Simulation summary

## TiVO3 (R3c, No. 161)
r2SCAN results
remark: not the ground state
volume: 10 Å³/atom

## LaNbO4 (lanthanum orthoniobate) (Cmc2_1, No. 36)
LDA results
volume: 13 Å³/atom
measured: LaNbO4 (C2/c): volume = 13.85 Å³/atom (diffraction)